* HfZrV2O8 (C222): PBE+U net magnetization 0.2 μB/atom
* LiMnO2 (P-1), (001)-plane biaxial strain: -3%: DFT (PBE) net magnetization 0.0 μB/atom
* VNbO4 (Cmmm), at the lattice parameters of TaNbO4: DFT (PBE) net magnetization 0.3 μB/atom
* CuCl2, sheet: WC (remark: doubtful) net magnetization 0.0 μB/atom
* MnHgPb (P-43m): DFT (PBE) net magnetization 1.4 μB/atom
* inverse trirutile Fe2TeO6, magnetic moments reversed on every other (100) plane: DFT (PBE) net magnetization 0.0 μB/atom
* VMoS2Se2 (P-6m2): DFT (PBE) net magnetization 0.1 μB/atom
* RbCaCr4As4 (P4/mmm): DFT (PBE) net magnetization 1.0 μB/atom
* Mn3Se2Te (P3m1), at the lattice parameters of Cu3Se2Te: DFT (PBE) net magnetization 1.6 μB/atom
* Mn2AlSb (P21): DFT (PBE) net magnetization 1.0 μB/atom
* TiNi (P-6m2), at the lattice parameters of TiCu: AM05 net magnetization 0.0 μB/atom
* NiO8Cl2, sheet: PBEsol+U net magnetization 0.2 μB/atom
* orthorhombic CrVO4 (Cmcm), (010)-plane biaxial strain: +2.4%: DFT (PBEsol) (remark: not the ground state) net magnetization 0.5 μB/atom
* Co4Pb2O9F2 (C2/m): r2SCAN meta-GGA net magnetization 0.6 μB/atom
* bcc Ni: revPBE net magnetization 0.5 μB/atom [observed: Ni (bcc, Im-3m): saturation moment per atom = 0.52 μB (film, grown on GaAs(100), thickness up to 3.5 nm)]
* Nb10FeSn7 (P-31m): DFT (PBE) net magnetization 0.1 μB/atom
* ScVNb2O8 (C222): r2SCAN meta-GGA net magnetization 0.2 μB/atom
* bcc Co: DFT (PBE) net magnetization 1.7 μB/atom [observed: saturation moment per atom = 1.41 μB (bcc)]
* Fe3Co (Cmmm): DFT-LDA net magnetization 2.0 μB/atom [observed: Fe3Co (phase not stated): saturation moment per atom = 2.5 μB (approximate peak value of Fe-Co alloys near this composition)]
* VReSe4 (P-6m2), at 3 GPa: rev-vdW-DF2 net magnetization 0.0 μB/atom
* NdCrO3 (Pm-3m): SCAN net magnetization 0.0 μB/atom
* Fe2Ni3 (I4/mmm): DFT (PBE) net magnetization 1.4 μB/atom [observed: Fe0.4Ni0.6 (alloy, Fm-3m): saturation moment per atom = 1.5 μB (magnetisation)]
* TiFeCoPt (P4mm): DFT (PBE) net magnetization 0.8 μB/atom
* CuCo2 (C2/m): DFT (PBE) net magnetization 1.0 μB/atom